Computed values

formula & symmetry & system & experiment & functional & result \\
\hline
Y2O4 & C2/m & - & Y2O4 (P21/c): volume 17.16 Å³/atom (diffraction) & r2SCAN+rVV10 & V/N 13.1 Å³ per atom \\
Mo3NiB3 & Cmcm & (130) surface, no spin & - & r2SCAN & work function φ 4.85 eV \\
HfLu4S8 & C2/m & - & - & r2SCAN+D4 & total magnetic moment per atom 0.00 μB per atom \\
GaSr3NaAs2Te2 & P21/c & - & - & HSE06 & theoretical min. direct gap 1.82 eV; theoretical energy gap including spin-orbit interaction 1.67 eV \\